First-principles data

Crystal; Symmetry; Case; Functional; Remark; Result; observed
MgHfZrPd; P4mm, #99; -; PET-OMat-S (machine-learned potential); -; lowest q = 0 optical phonon frequency ν_opt (minus sign if imaginary) 110.9 cm^-1; -
YMoN₃; Ama2, #40; (010)-plane biaxial strain: +0.75%; PET-OMat-S (machine-learned potential); -; cell volume per atom 14.9 Å³/atom; -
Tl₃TeBr; C2/m, #12; -; SevenNet-l3i5 (machine-learned potential); -; cell volume per atom 38.7 Å³/atom; -
Pb₂Cl₅F; I4mm, #107; -; PET-MAD-S 1.6 (machine-learned potential); -; maximum phonon frequency at Γ (simulation cell) 351.9 cm^-1; -
LiAuSn; P63/mmc; -; GGA-PBEsol; -; "density of states within about 0.2 eV of the Fermi energy 0.236 states/eV per atom; ħω_p (directional average) 6.379 eV; Drude ħω_p (ab-plane component) 5.528 eV; c-axis Drude plasma frequency 7.807 eV; ρ0λ averaged over transport directions 13.27 10⁻¹⁶ Ω m²; product of resistivity and electron mean free path in the ab plane 16.10 10⁻¹⁶ Ω m²"; -
chalcopyrite CuBSe₂; -; -; PET-OMat-S (machine-learned potential); -; cell volume per atom 17.2 Å³/atom; -
Hg₂OTe; Cm, #8; -; GGA-PBEsol; -; cell volume per atom 23.7 Å³/atom; -
Zr2ZnGa3; R-3m; -; r²SCAN; -; electrical resistivity at 300 K 30.5 μΩ cm; -
SiGe; P6̄m2, #187; +2.4% [0001]/[112̄0] shear strain; SCAN+rVV10; -; computed minimum vertical band gap 0.964 eV; -
MgCd₂Zn₂Se₅; R3m, #160; at the lattice parameters of MgCd₂Zn₂S₅; r²SCAN; -; computed minimum vertical band gap 1.845 eV; -
Mg3CdTe4; P-43m; -; r²SCAN; -; "lowest q = 0 optical phonon frequency ν_opt (minus sign if imaginary) 46.27 cm^-1; κl,avg (300 K) 7.733 W/m-K; direction-averaged lattice contribution to the thermal conductivity at 300 K with every element isotopically pure 7.972 W/m-K"; -
K₂YBiS₄; P2/m, #10; -; HISS+SOC; without LO-TO splitting; maximum zone-center phonon frequency (no LO-TO splitting) 274 cm^-1; -
W₃MoS₄O₄; Pm, #6; -; HSE06+D3(BJ); -; computed band gap 1.25 eV; -
RuPt; P4/mmm, #123; -; r²SCAN; -; lowest q = 0 optical phonon frequency ν_opt (minus sign if imaginary) 157.6 cm^-1; -
LaNiZnGa; R3m, #160; -; GGA-PBEsol; -; "stiffness matrix element C13 60.44 GPa; stiffness matrix element C33 94.79 GPa; stiffness matrix element C44 23.33 GPa; ħω_p (directional average) 4.051 eV; Drude ħω_p (ab-plane component) 4.439 eV; c-axis Drude plasma frequency 3.134 eV"; -
InGaPSb; Pmm2, #25; -1.5% axial strain in the [100] direction; HSE; -; "computed minimum vertical band gap 0.482 eV; elastic strain energy 1.771 meV per atom; σ (uniaxial, tension positive) -1.395 GPa"; -
anti-NiAs-type NbN; -; +0.75% axial strain in the [11̄00] direction; GGA-PBEsol; -; cell volume per atom 10.5 Å³/atom; unstrained NbN (P63/mmc): volume = 10.55 Å³/atom (diffraction)
HfNb₃P₄; Pm3̄m, #221; -; HSE; -; computed band gap 0.00 eV; -
Ta₂Nb₄C₃; P3̄m1, #164; -; r²SCAN+SOC; -; formation enthalpy -0.66 eV atom⁻¹; -
Sr3Al2O6; I4/mmm; at 6 GPa; PET-MAD-S 1.6 (machine-learned potential); -; cell volume per atom 12.3 Å³/atom; -
Ca₂NiPdIn₄; Amm2, #38; -; GGA-PBEsol; -; formation enthalpy -0.53 eV atom⁻¹; -
CuGa₃As₂Se₂; P4̄m2, #115; -; r²SCAN+D4; -; formation enthalpy -0.50 eV atom⁻¹; -
ZrNb₃C₄; Pm3̄m, #221; -; HISS+SOC; -; density of states within about 0.2 eV of the Fermi energy 0.281 states/eV per atom; -
SrZr₂Pt₂; I4/mmm, #139; -; HSE; doubtful: it includes the strain energy of another functional's geometry; formation enthalpy -0.89 eV atom⁻¹; -
Al₃P₂As; I4̄m2, #119; (001)-plane biaxial strain: +1%; PBEsol on HSE06 bands + SOC; -; "orientation-averaged electron mobility at 300 K 615.8 cm² V⁻¹ s⁻¹; average electron mobility in the strained plane at 300 K 771.8 cm² V⁻¹ s⁻¹; μn (300 K, normal to strain plane) 304.0 cm² V⁻¹ s⁻¹; one-third of the trace of the hole mobility tensor at 300 K 151.1 cm² V⁻¹ s⁻¹; μh (strain-plane average, 300 K) 148.6 cm² V⁻¹ s⁻¹; μh (300 K, perpendicular to the strained plane) 156.2 cm² V⁻¹ s⁻¹"; -
K₂AlGaTe₄; I4̄2m, #121; -; DFT-LDA; -; conduction-band effective mass 0.27 m_e; -
Y₂H₂SOSe₂; Pm, #6; -; r²SCAN; -; "direction-averaged optical dielectric constant 5.452; n∞ (orientational average) 2.335"; -
LiScBr₄; P2/m, #10; -; DFT-LDA; -; cell volume per atom 24.8 Å³/atom; -
antiperovskite Mn3CuN; Pm-3m; -; r²SCAN+rVV10; not the ground state; cell volume per atom 12.1 Å³/atom; -
ScAlPAs; R3m, #160; (112̄0) biaxial strain, ε∥ = +1%, ε⊥ = 0; GGA-PBEsol; without LO-TO splitting; maximum zone-center phonon frequency (no LO-TO splitting) 404 cm^-1; -
KNaSn2Bi2; P4mm; -; PET-MAD-S 1.6 (machine-learned potential); -; cell volume per atom 37.5 Å³/atom; -
B2 NiMn; Pm-3m; +4.5% uniaxial strain along [001], other dimensions held; r²SCAN; -; lowest q = 0 optical phonon frequency ν_opt (minus sign if imaginary) 238.8 cm^-1; -